Simulation summary

Compound & Symmetry & System & Theory & Remark & Result & expt. \\
\hline
Ga1 Ru1 Sr2 & R3m, no. 160 & - & WC+SOC & - & density of states within about 0.2 eV of the Fermi energy 0.820 states/eV per atom; mean Fermi velocity ⟨vF⟩ 3.588 10⁵ m/s & - \\
O9 Sr3 W2 & R-3m, no. 166 & - & GGA-PBEsol & doubtful & hole effective mass (harmonic mean over directions) 1.410 mₑ & - \\
Ag1 Mg2 Zn3 & R-3m, no. 166 & - & r²SCAN & - & min. optical phonon freq. at Γ (imag. as negative) 66.42 cm-1 & - \\
Cu2HgSnS2Se2 & Fmm2 & - & GGA-PBEsol & - & G_Hill 22.48 GPa; E_Hill 60.75 GPa; νH 0.351; isotropic aggregate VP 3.981 km/s; polycrystalline transverse sound velocity 1.906 km/s; Debye temperature ΘD from the average sound velocity 226.3 K & - \\
Ge1 Hf1 Si1 Zr3 & C2, no. 5 & - & PET-MAD-S 1.6 (machine-learned potential) & - & G_Hill 73.37 GPa; E_Hill 181.1 GPa; maximum phonon frequency at Γ (simulation cell) 304.6 cm-1; excess enthalpy over a mechanical mixture of I422 Hf4GeSi and I422 Zr4GeSi 2.529 meV per atom; νH 0.234; isotropic aggregate VP 5.205 km/s & - \\
Ti6GaAs2 & P-62m & - & GGA-PBEsol & doubtful & phonon-induced electrical resistivity parallel to the basal plane at 300 K 71.22 micro-ohm cm; phonon resistivity ρph parallel to c at T = 300 K 18.34 micro-ohm cm; λe-ph 0.146; mean free path le of conduction electrons at 300 K 8.411 nm & - \\
1T-SnS2 & - & uniaxially strained by +1.6% along [11-20] & rev-vdW-DF2 & without LO-TO splitting & highest-frequency Γ mode without LO–TO splitting 324 cm-1 & unstrained SnS2 (P-3m1): highest zone-centre phonon 339 cm⁻¹ (single crystal, room-temperature far-infrared reflectivity) \\
Ge2 La2 Nb1 Zr1 & Immm, no. 71 & - & GGA-PBEsol & - & bulk modulus K 70 GPa & - \\
Bi2 Cr1 Cu1 O6 & C2/m, no. 12 & - & LDA+U & doubtful & density of states within about 0.4 eV of the Fermi energy 0.246 states/eV per atom; spin polarisation near the Fermi level 82.00 %; maximum local spin moment 2.301 μ_B & - \\
Cd3 S1 Te3 Zn1 & Pmm2, no. 25 & uniaxially strained by +1% along [001] & Stillinger-Weber (force field) & - & min. optical phonon freq. at Γ (imag. as negative) 56.79 cm-1 & - \\
Pd2 Ta5 & I4/mmm, no. 139 & - & SevenNet-0 (machine-learned potential) & - & E_form -0.23 eV per atom & - \\
Ca6 Ge1 O8 & Fm-3m, no. 225 & - & rigid-ion Morse (force field) & - & min. optical phonon freq. at Γ (imag. as negative) 140.4 cm-1 & - \\
La1 O2 Se1 Y1 & I4mm, no. 107 & - & r²SCAN & - & V/N 19.2 A^3/atom & - \\
Br4 Cl1 In3 Na2 & C2/m, no. 12 & - & r²SCAN & - & crystallographic density Dx 3.962 g/cm³; average nearest-neighbor distance 3.007 Å; length of lattice vector a 14.45 Å; lattice constant b 4.394 Å; unit cell dimension c 11.47 Å; ∠(a, c) of the conventional cell 120.9 ° & - \\
C1 O1 S1 & R3m, no. 160 & - & r2SCAN+D3(BJ) & without LO-TO splitting & highest-frequency Γ mode without LO–TO splitting 2061 cm-1 & C1 O1 S1 (R3m): highest zone-centre phonon 2004 cm⁻¹ (film, 65 K, infrared transmission at normal incidence) \\
Mo1 Se3 Te1 Zr1 & P3m1, no. 156 & [1-100]–[0001] shear strain: +4.5% & HSE & - & calculated energy band gap 0.00 eV & - \\